Task: estimate the MACE-MPA-0 (machine-learned potential) result for Sc3In2N5 (Immm).
Answer: VRH shear modulus G 106.0 GPa and VRH-averaged elastic modulus E 262.0 GPa

Q: What does PBE0 give for wurtzite GaAs (P63mc)?
A: The theoretical smallest direct gap is 1.435 eV.
In the lab, GaAs (zincblende, F-43m) shows a band gap of 1.43 eV.

Task: estimate the DFT-LDA result for Ge3C (P3m1) (+1.6% biaxial strain in the (0001) plane, other dimensions held).
Answer: density of states N(E) averaged over approximately E_F ± 0.2 eV 0.188 states/eV per atom

Q: What does GGA-PBE give for CdZnSi2Se6 (R3)?
A: The conduction-band effective mass is 0.09 mₑ.

Q: What does PET-MAD-S 1.6 (machine-learned potential) give for Ge5Si9 (R3m)?
A: The K_0 is 81 GPa.

Task: estimate the MACE-MPA-0 (machine-learned potential) result for HfTiSi2 (P21/m) (+1% biaxial strain in the (100) plane).
Answer: E_strained − E_unstrained 3.354 meV/atom and avg. in-plane stress (+ = tension) 3.295 GPa

Q: What does r2SCAN meta-GGA give for Ba2HfPbO6 (P4/mmm)?
A: The ΔE_f is -2.84 eV atom⁻¹.

Task: estimate the optB88-vdW result for MnTe (P63/mmc) (remark: doubtful: it relaxed to a cell whose proportions differ from the given one's by over 8%).
Answer: volume 23.8 Å³/atom
In experiments on MnTe (Fm-3m), the volume is 26.73 Å³/atom (diffraction).

Q: What does GGA-PBEsol give for Mn2NiS2Se (P3m1) (+1% biaxial strain in the (11-20) plane) (remark: doubtful)?
A: The volume is 15.2 Å³/atom.

Q: What does GGA-PBEsol give for PtHgO2 (P21/c)?
A: The ΔE_f is -0.42 eV atom⁻¹.

Task: estimate the rev-vdW-DF2 result for MnBi2Te4 (R-3m) (+1.5% biaxial strain in the (0001) plane).
Answer: lattice parameter a 4.383 Å, lattice parameter c 40.34 Å, density 7.298 g/cc, average nearest-neighbor distance ⟨d_NN⟩ 3.011 Å, shortest Bi–neighbor distance in the first coordination shell 3.069 Å and d_max from Bi to its first coordination shell 3.307 Å
When unstrained MnBi2Te4 (R-3m) is measured, a = 4.334, c = 40.91 Å (diffraction).

Q: What does r2SCAN meta-GGA give for Cu2HgSiTe4 (Fmm2)?
A: The theoretical VBM–CBM gap is 0.29 eV.